Computed values

Ge$_{5}$Si (space group P3m1), +0.8% uniaxial strain along [0001] by PBEsol => cell volume per atom 22.4 Å^3/atom
CuRu$_{2}$ (space group R32) by PET-OMat-S (machine-learned potential) => cell volume per atom 13.3 Å^3/atom
Os$_{2}$B$_{3}$ (space group P6$_{3}$/mmc) by PET-OMat-S (machine-learned potential) => cell volume per atom 9.7 Å^3/atom
VW2CN2 (space group C2), at 10 GPa by HSE06 => cell volume per atom 9.3 Å^3/atom
ordered ZnSe$_{0.625}$Te$_{0.375}$ (space group P3m1) by PBEsol => cell volume per atom 24.4 Å^3/atom
Ga$_{4}$P$_{2}$AsSb (space group I-42m) by r2SCAN+rVV10 => cell volume per atom 22.6 Å^3/atom
HfTiBS (space group R3m) by vdW-DF3-opt1 => cell volume per atom 14.3 Å^3/atom
half-Heusler IrTiSb, -1.2% uniaxial strain along [110] by AM05 => cell volume per atom 18.8 Å^3/atom
Zn$_{5}$Au (space group P-62m), at 5 GPa by r2SCAN+SOC => cell volume per atom 13.9 Å^3/atom
BiSnAg$_{4}$ (space group F-43m) by HISS => cell volume per atom 21.4 Å^3/atom
ordered Ba$_{0.75}$Sr$_{0.25}$C$_{2}$ (space group C2) by r2SCAN => cell volume per atom 22.4 Å^3/atom
In$_{4}$TaHf (space group P4/mmm) by MACE-MPA-0 (machine-learned potential) => cell volume per atom 22.5 Å^3/atom
Ba$_{2}$SiO$_{4}$ (space group Fddd) by rigid-ion Morse (force field) => cell volume per atom 17.8 Å^3/atom; vs observed: Ba2SiO4 (Pnma): volume = 15.84 Å³/atom (diffraction)
GaZn$_{2}$AgS$_{4}$ (space group I-42m) by PBEsol => cell volume per atom 20.1 Å^3/atom
ordered Cd$_{0.6}$Zn$_{0.4}$S (space group I-4m2) by LDA => cell volume per atom 21.9 Å^3/atom
CaPbTi2O6 (space group Pmm2) by PBEsol => cell volume per atom 12.7 Å^3/atom
MgNaBN$_{2}$ (space group I-4m2) by r2SCAN => cell volume per atom 14.7 Å^3/atom
TaP (space group I4$_{1}$md), -2.4% uniaxial strain along [001] by PET-MAD-S 1.6 (machine-learned potential) => cell volume per atom 15.5 Å^3/atom
L12 Ag$_{3}$Au by PET-MAD-S 1.6 (machine-learned potential) => cell volume per atom 17.6 Å^3/atom
InCu$_{2}$LaO$_{4}$ (space group P-3m1), -3% biaxial strain in the (0001) plane by HISS+SOC => cell volume per atom 15.2 Å^3/atom
B$_{4}$N$_{2}$PAs (space group P3m1) by PBEsol => cell volume per atom 9.1 Å^3/atom
NiMg$_{3}$O$_{4}$ (space group Pm-3m), +3% uniaxial strain along [110] by r2SCAN+rVV10 => cell volume per atom 9.3 Å^3/atom
Sn$_{3}$HfS$_{8}$ (space group R-3m) by GAM => cell volume per atom 24.6 Å^3/atom
Al$_{3}$Zn$_{3}$Cu$_{3}$Ni$_{2}$Co (space group Cmm2) by SevenNet-0 (machine-learned potential) => cell volume per atom 12.7 Å^3/atom
Ni$_{7}$Co (space group Cmmm) by PBEsol (remark: doubtful: it relaxed to a cell whose proportions differ from the given one's by over 8%) => cell volume per atom 10.4 Å^3/atom
Sn$_{4}$AgZn$_{3}$Sc$_{4}$ (space group Imm2) by LDA => cell volume per atom 18.9 Å^3/atom
Fr$_{3}$TeS (space group P-6) by r2SCAN+rVV10 => cell volume per atom 47.5 Å^3/atom
SnSr$_{2}$Te$_{3}$Se (space group Ama2) by r2SCAN+rVV10 => cell volume per atom 35.3 Å^3/atom
Ge$_{4}$SSe$_{2}$Te (space group C2/m) by HSE06 => cell volume per atom 22.6 Å^3/atom
GeSn$_{2}$Se$_{2}$Te (space group P3m1) by r2SCAN => cell volume per atom 28.2 Å^3/atom
Al$_{2}$In$_{4}$NSbAs$_{4}$ (space group Pm), +0.5% uniaxial strain along [100] by LDA => cell volume per atom 24.3 Å^3/atom
CaZn3Al4 (space group P4/mmm) by PBEsol => cell volume per atom 18.2 Å^3/atom